First-principles data

| Compound | Space group | Theory | Result | observed |
|---|---|---|---|---|
| Ca2Cu2Sn | C2/c | r²SCAN | elastic stiffness constant C44 30.9 GPa; elastic stiffness constant C55 39.6 GPa; elastic stiffness constant C66 24.8 GPa; elastic stiffness constant C15 -11.8 GPa; elastic stiffness constant C25 3.5 GPa; elastic stiffness constant C35 -5.0 GPa | - |
| KNO3 (potassium nitrate) | R3m | r²SCAN | volume per atom 15.1 A^3/atom | volume = 15.04 Å³/atom (123 K, diffraction) |
| LaScPt2Ga2 | P-3m1 | r²SCAN | interband part of Im ε(ω) at a photon energy of 0.5 eV 62; interband part of Im ε(ω) at a photon energy of 0.75 eV 40; interband part of Im ε(ω) at a photon energy of 1 eV 26; interband part of Im ε(ω) at a photon energy of 1.25 eV 20; interband part of Im ε(ω) at a photon energy of 1.5 eV 17; interband part of Im ε(ω) at a photon energy of 2 eV 9.8 | - |
| Cs3Cu8Se6 | C2/m | r²SCAN | number of electrons in occupied 5p states per Cs atom 6.0; band center ε_5p − EF of occupied Cs states -9.45 eV; number of electrons in occupied 3d states per Cu atom 9.8; band center ε_3d − EF of occupied Cu states -2.36 eV; number of electrons in occupied 4p states per Se atom 5.0; band center ε_4p − EF of occupied Se states -3.47 eV | - |
| RbLiSnO2 | C2/m | r2SCAN+rVV10 | electron effective mass 0.95 mₑ | - |
| Fr2Li2CoO4 | P-1 | HSE | calculated min. direct gap 3.24 eV; calculated Eg (with SOC) 3.21 eV | - |
| PbTiTeO6 | P-31c | r²SCAN | calculated spin-orbit-corrected direct band-gap energy 1.70 eV | - |
| TaCrMn | Imma | r²SCAN | magnitude of the Mn spin magnetic moment with spin-orbit coupling 2.14 μB | - |
| PuPd5 | Cmmm | r²SCAN | volume per atom 16.6 A^3/atom | - |
| Cu2O3 (copper(III) oxide) | Cmmm | r²SCAN | volume dependence of the magnetic moment, ∂ln m/∂ln V -0.88; modulus of hydrostatic compression 161 GPa | - |
| La2InGe2 | P4/mbm | r²SCAN | avg. Bader charge (La) 1.40 e; avg. Bader charge (In) -0.40 e; avg. Bader charge (Ge) -1.20 e | - |
| VCo2Ni | R-3m | r²SCAN | number of electrons in occupied 3d states per V atom 3.9; band center ε_3d − EF of occupied V states -2.76 eV; number of electrons in occupied 3d states per Co atom 7.8; band center ε_3d − EF of occupied Co states -2.46 eV; number of electrons in occupied 3d states per Ni atom 8.8; band center ε_3d − EF of occupied Ni states -2.49 eV | - |
| Ba6ZrS8 | Fm-3m | r2SCAN+rVV10 | number of electrons in occupied 5p states per Ba atom 6.0; occupied Ba 5p band centre relative to the VBM -11.68 eV; number of electrons in occupied 4d states per Zr atom 2.5; number of electrons in occupied 3p states per S atom 5.3; occupied S 3p band centre relative to the VBM -1.10 eV | - |
| C12H20MgN2 | P-1 | HSE | calculated energy gap 2.59 eV | - |
| Ra3Mo2O6N2 | R-3m | r²SCAN | non-SOC r2SCAN band gap 3.50 eV | - |
| MgRhCu | Imma | r²SCAN | product of resistivity and electron mean free path along the least favourable axis 13.1 ×10⁻¹⁶ Ω m² | - |